With r2SCAN, we obtain for HfCuSn (space group P6₃mc) (+1% uniaxial strain along [1-100]) a cell length a of 4.476 Å, a c-axis length of 6.415 Å, a calculated density of 10.84 g/cc, a mean nearest-neighbour (NN) spacing of 2.681 Å, a minimum first-shell distance around Sn of 2.610 Å and a maximum first-shell bond length around tin of 3.068 Å. Measurements on unstrained HfCuSn (P63mc) find a = 4.437, c = 6.387 Å (polycrystal, powder X-ray diffraction).
With r²SCAN+D3(BJ), we obtain for W3MoS2Se6 (space group P3m1) (+0.75% biaxial strain in the (0001) plane) a cell length a of 3.287 Å, a c-axis length of 25.73 Å, a calculated density of 8.174 g/cc, a mean nearest-neighbour (NN) spacing of 2.502 Å, a minimum first-shell distance around Se of 2.522 Å and a maximum first-shell bond length around selenium of 2.526 Å.